First-principles data

[PBE+D3] Sb2Se2Te (space group R-3m, rhombohedral), ε_biax = +3% in the (0001) plane, all other strains zero: calculated minimum direct band gap = 0.232 eV
[rev-vdW-DF2] Li6F5Br (space group P2/m, monoclinic), pressurized to 2 GPa: calculated minimum direct band gap = 3.286 eV
[PBE0+D3(BJ)-ATM] Ba3SnTi2O9 (space group P4/mmm), +1% biaxial strain in the (100) plane: calculated minimum direct band gap = 4.066 eV
[HSE06@PBE] ordered WSe1.5S0.5, 2D sheet: calculated minimum direct band gap = 2.076 eV
[PBE0] GaAl3Sb2As2 (space group R3m, rhombohedral): calculated minimum direct band gap = 1.202 eV
[LAK] YScO3 (space group P3m1): calculated minimum direct band gap = 4.561 eV
[r²SCAN] YAlPAs (space group R3m, rhombohedral): calculated minimum direct band gap = 1.805 eV
[HSE03] BaPbTi2O6 (space group Amm2), +0.75% biaxial strain in the (001) plane: calculated minimum direct band gap = 3.486 eV
[GGA-PBE] Pt3SSe5, sheet: calculated minimum direct band gap = 1.399 eV
[GGA-PBE] ordered Cd0.4Zn0.6S (space group R3m, rhombohedral), +1.2% (0001) biaxial strain: calculated minimum direct band gap = 1.306 eV
[GGA-PBEsol] MgZnSiO4 (space group Imma, orthorhombic), -0.8% (001) biaxial strain: calculated minimum direct band gap = 2.972 eV
[GGA-PBEsol] GaBAs2 (space group R3m, rhombohedral), ε_biax = +2% in the (10-10) plane, all other strains zero (remark: doubtful: the gap is so narrow that the bands may be crossed or inverted): calculated minimum direct band gap = 0.117 eV
[LDA] ZnBi2S4, 2D sheet: calculated minimum direct band gap = 1.409 eV
[PBE0] lead dichloride (space group P6_3mc, hexagonal): calculated minimum direct band gap = 5.381 eV [experiment: PbCl2 (Pnma): band gap = 4.86 eV (probably a direct gap, at an unstated temperature, from optical spectra, on microcrystals embedded in NaCl)]
[HSE] AgO4I (space group I-42m), +0.5% biaxial strain in the (001) plane: calculated minimum direct band gap = 2.319 eV
[GGA-PBE] CuGaAsCl (space group Cc, monoclinic), uniaxial strain ε = -0.75% along [010]: calculated minimum direct band gap = 0.447 eV